DFT results

3R-MoS2 in R3m
functional: DFT-HSE06
theoretical bandgap: 1.41 eV

Sr2ScNbO6 in P21/c
functional: DFT-HSE06
theoretical bandgap: 4.59 eV

ordered Hf0.25Zr0.75O2 in P1
functional: DFT-HSE06
theoretical bandgap: 5.54 eV

F6Na2Sn in P4_2/mnm
functional: r²SCAN0
theoretical bandgap: 9.21 eV

Ca2O6SbY in P2_1/c
functional: DD-r²SCANH with spin-orbit coupling
theoretical bandgap: 7.22 eV

TlLaTe4 in P4/nbm
functional: DFT-HSE06
theoretical bandgap: 0.81 eV

CSY2 in R-3m
functional: DFT-r2SCAN
theoretical bandgap: 0.12 eV

CuTiW in P4/nmm
functional: DFT-PBEsol
theoretical bandgap: 0.00 eV

O8Sr2Ti3 in C2/m
functional: DD-r²SCANH with spin-orbit coupling
theoretical bandgap: 5.36 eV

BiErO3 in R3c
functional: DFT-HSE06
remark: 4f levels left out
theoretical bandgap: 4.28 eV

O7Sc2Ti2 in C2/m
functional: DD-RSH-CAM
theoretical bandgap: 7.06 eV

InLiSe2 in Pna2_1
functional: r²SCANh
theoretical bandgap: 2.74 eV
measured: band gap = 2.83 eV (298 K)

O5STi in Pnma
functional: HSEsol
theoretical bandgap: 3.78 eV

O3RaSi in Pm-3m
functional: DFT-HSE06
theoretical bandgap: 1.83 eV

B2CaO6Sr2 in C2/m
functional: DFT-HSE06
theoretical bandgap: 5.69 eV

Nowotny–Juza AsLiZn
functional: DD-RSH-CAM with spin-orbit coupling
theoretical bandgap: 1.61 eV
measured: band gap = 1.51 eV (300 K, optical absorption edge)